According to rev-vdW-DF2, Sc3B5N8 (Pmm2) has a calculated density of 3.150 g cm⁻³, an average distance from each atom to its closest neighbor of 1.554 Å, a cell parameter a of 5.152 Å, a lattice constant b of 5.422 Å, a c-axis lattice parameter of 5.680 Å and a Sc-site bond length averaged over the 3 nearest neighbours of 2.030 Å.

At the r2SCAN level, SrAl2TiO6 (P4/mmm) shows a calculated density of 4.830 g cm⁻³, an average distance from each atom to its closest neighbor of 1.960 Å, a cell parameter a of 3.664 Å, a c-axis lattice parameter of 7.307 Å and a Ti-site bond length averaged over the 12 nearest neighbours of 2.475 Å.

According to PBE, SbGa2P2As (Imm2) has a calculated density of 4.419 g cm⁻³, an average distance from each atom to its closest neighbor of 2.465 Å, a cell parameter a of 3.973 Å, a lattice constant b of 4.047 Å, a c-axis lattice parameter of 18.61 Å and a Sb-site bond length averaged over the 4 nearest neighbours of 2.775 Å.

At the PBEsol level, Cu2GaAlO4 (P2/m) shows a calculated density of 5.723 g cm⁻³, an average distance from each atom to its closest neighbor of 1.873 Å, a cell parameter a of 5.054 Å, a lattice constant b of 2.910 Å, a c-axis lattice parameter of 5.921 Å and a β (conventional cell) of 106.5 °.

According to r2SCAN, ThIn4C4 (I4/m) has a calculated density of 8.333 g cm⁻³, an average distance from each atom to its closest neighbor of 2.281 Å, a cell parameter a of 9.102 Å, a c-axis lattice parameter of 3.556 Å and an In-site bond length averaged over the 4 nearest neighbours of 2.318 Å.

At the PBEsol level, ZnSe (P42/mnm) shows a calculated density of 5.070 g cm⁻³, an average distance from each atom to its closest neighbor of 2.421 Å, a cell parameter a of 6.868 Å, a c-axis lattice parameter of 4.009 Å and a Se-site bond length averaged over the 4 nearest neighbours of 2.448 Å. Experimentally, ZnSe (F-43m) has a density of 5.266 g/cm³.

According to PBEsol, GePb4 (R-3m) has a calculated density of 8.032 g cm⁻³, an average distance from each atom to its closest neighbor of 2.838 Å, a cell parameter a of 4.693 Å, a c-axis lattice parameter of 58.63 Å and a Pb-site bond length averaged over the 4 nearest neighbours of 2.921 Å.

According to PBEsol, CoPdNi (P3m1) has a calculated density of 10.33 g cm⁻³, an average distance from each atom to its closest neighbor of 2.470 Å, a cell parameter a of 2.590 Å, a c-axis lattice parameter of 6.202 Å and a Pd-site bond length averaged over the 12 nearest neighbours of 2.607 Å.

At the rVV10 level, Hg2SSe (R-3m) shows a calculated density of 8.936 g cm⁻³, an average distance from each atom to its closest neighbor of 2.858 Å, a cell parameter a of 4.061 Å, a c-axis lattice parameter of 20.00 Å and a min. NN distance for Hg of 2.839 Å.

According to PBEsol, HfZrNbN3 (Imm2) has a calculated density of 9.988 g cm⁻³, an average distance from each atom to its closest neighbor of 2.213 Å, a cell parameter a of 3.158 Å, a lattice constant b of 4.464 Å, a c-axis lattice parameter of 9.542 Å and a Zr-site bond length averaged over the 6 nearest neighbours of 2.257 Å.

According to PBEsol, sphalerite-type cadmium telluride has a calculated density of 5.822 g cm⁻³, an average distance from each atom to its closest neighbor of 2.812 Å, a cell parameter a of 6.494 Å and a Cd-site bond length averaged over the 4 nearest neighbours of 2.812 Å. As measured, CdTe (F-43m) has a density of 5.849 g/cm³ and a = 6.482 Å (zinc blende).

According to PBE, Ba4CaO5 (I4/mmm) has a calculated density of 5.336 g cm⁻³, an average distance from each atom to its closest neighbor of 2.571 Å, a cell parameter a of 3.892 Å, a c-axis lattice parameter of 27.51 Å and a Ca-site bond length averaged over the 6 nearest neighbours of 2.627 Å.